compound; space group; system; method; volume [Å³ per atom]; observed
orthorhombic Tl3ClBr2; Immm, no. 71; -; BEEF-vdW; 39.6; -
monoclinic ordered KTe0.5S1.5; Cc, no. 9; -; DFT (PBEsol); 30.1; KTe0.5S1.5 (P21/c): volume 31.75 Å³/atom (293 K, diffraction)
monoclinic In5GaAs2Bi4; C2, no. 5; -; DFT-LDA; 32.3; -
SbPSe; Immm; -; SevenNet-0 (machine-learned potential); 22.8; -
hexagonal titanium bismuth sulfide (TiBiS2); P-6m2, no. 187; -; PET-OMat-S (machine-learned potential); 22.0; -
orthorhombic Ru-Pt compound RuPt; Pmma, no. 51; -; r2SCAN meta-GGA; 14.4; -
tetragonal iridium aluminum germanide (Ir5Al4Ge); P4/mmm, no. 123; +1% axial strain in the [110] direction; HSE06 hybrid DFT; 13.6; -
La3Te2S; P-3m1; at 2 GPa; r2SCAN meta-GGA; 30.3; -
L12 PdCu3; Pm-3m, no. 221; -; rSCAN; 12.5; volume 12.56 Å³/atom (diffraction)
orthorhombic titanium orthosilicate (TiSiO4); Cmmm, no. 65; -; r2SCAN meta-GGA; 9.1; -
monoclinic copper mercury gallium telluride (CuHg2GaTe4); Cm, no. 8; -; HISS; 30.8; -
tetragonal Ti-Rh-Ag compound Ti3Rh2Ag; P4/mmm, no. 123; -; DFT (PBEsol); 15.2; -
tetragonal MgPb2S2Se; I4/mmm, no. 139; at p = 4 GPa; DFT-LDA; 22.1; -
tetragonal Au2ZnSiTe4; I-4, no. 82; -; MACE-MPA-0 (machine-learned potential); 30.3; -
ZrTa3C4; Cmmm; -; optB88-vdW; 11.6; -
rhombohedral Rb3TeO3F3; R3, no. 146; -; SevenNet-l3i5 (machine-learned potential); 20.0; -
tetragonal La-In compound La3In2; I4/mmm, no. 139; -; HSE06 hybrid DFT; 32.5; -
monoclinic AlB3N4; Cm, no. 8; +1.6% axial strain in the [100] direction; vdW-DF-C09; 8.7; -
orthorhombic AsPO4; Cmcm, no. 63; -; HSE06 hybrid DFT; 13.6; AsPO4 (Pnma): volume 12.71 Å³/atom (diffraction)
MgHg6Se5Te2; R3m; -; DFT (PBEsol); 30.1; -
orthorhombic silver phosphide (Ag3P); Pmmn, no. 59; -; r2SCAN-L; 17.4; -
tetragonal V-In compound V2In; I4/mmm, no. 139; -1.5% axial strain in the [001] direction; r2SCAN meta-GGA; 15.8; -
rhombohedral EuOH; R-3m, no. 166; -1.5% biaxial strain parallel to (0001); r2SCANh; 13.2; -
hexagonal Hf2GeN; P63/mmc, no. 194; -1.2% biaxial strain parallel to (0001); r2SCAN meta-GGA; 15.0; -